{"formula": "cubic La₂ZnTiO₆ (lanthanum zinc titanate)", "sg": "Fm3̄m, No. 225", "xc": "SevenNet-0 (machine-learned potential)", "volume [Å3/atom]": 12.5, "expt.": "La2ZnTiO6 (P21/c): volume 12.33 Å³/atom (diffraction)"}
{"formula": "orthorhombic NiPtFeMn", "sg": "Pmmm, No. 47", "xc": "GGA-PBEsol", "DOS within ~0.2 eV of EF [states/eV per atom]": 1.055, "spin polarization around the Fermi energy [%]": -43.06, "largest on-site spin moment [Bohr magnetons]": 3.291}